Computed values

| Compound | lab value | Theory | Elastic constant C33 [GPa] | Elastic constant C44 [GPa] | Elastic constant C66 [GPa] |
|---|---|---|---|---|---|
| gamma-CuBr | C44 14.7 GPa | BEEF-vdW | 42.8 | 15.5 | 15.5 |
| alpha-Li2O | C44 59 GPa (300 K, inelastic neutron scattering) | r2SCAN0 | 230 | 68.1 | 68.1 |